Within PBE, the (11-20) surface of CoCu (P-6m2) (6.1 Å film) is found to have a vacuum work function of 3.89 eV.
Ni<sub>4</sub>FeRu<sub>3</sub> (R-3m, No. 166) was studied in PBE, where its formation energy per atom equals 0.14 eV/atom.
A neutral tin self-interstitial in TiSnS<sub>2</sub>Se<sub>2</sub> (P3m1, No. 156) (24 atoms per supercell) was studied in LDA, where its calculated ε(lowest unoccupied) − ε(highest occupied) equals 0.000 eV.
Within PET-OMat-S (machine-learned potential), CdZnSSe (P3m1, No. 156) is found to have an average volume per atom of 24.8 A^3/atom.
Within PBEsol, a neutral missing aluminum atom (next to 6 Al and 6 Cu) in AlCu (P-1, No. 2) (30 atoms per supercell) is found to have a density of states within about 0.4 eV of the Fermi energy of 0.236 states/eV per atom.
Within LAK, AgIr (P4/mmm, No. 123) (remark: doubtful) is found to have a largest single-site spin moment (m<sub>max</sub>) of 1.379 Bohr magnetons.
the (010) Na<sub>2</sub>CoGaO<sub>4</sub> surface (C2/m, No. 12) (5.9 Å thick film) was studied in HSE06, where its CBM depth below vacuum equals 2.36 eV.
SrPbRuFeO<sub>6</sub> (F-43m, No. 216) was studied in PBE (remark: doubtful), where its density of states within about 0.4 eV of the Fermi energy equals 0.446 states/eV per atom.
Within SevenNet-0 (machine-learned potential), the (11-20) 3R-calcium disilicide surface (R-3m, No. 166) (5.7 Å thick film) is found to have a γ<sub>surf</sub> of 0.82 J m-2.
Within LDA, a 2D sheet of RhAsI (remark: doubtful) is found to have a vacuum work function of 4.78 eV.
Within HSE06@PBE, the (100) surface of SiHfO4 (P4/nbm) (5.0 Å film) is found to have a calculated band gap E<sub>g</sub> of 6.34 eV. As measured, bulk SiHfO4 (amorphous) has a band gap of 6.0 eV.
zinc-blende mercury telluride was studied in PBEsol, where its cell parameter a equals 6.510 Å, its ρ<sub>calc</sub> equals 7.901 g cm⁻³, its avg. NN distance r<sub>NN</sub> equals 2.819 Å and its smallest interatomic separation equals 2.819 Å. Measurements on it find a = 6.46 Å and a density of 8.076 g/cm³ (zincblende, 300 K).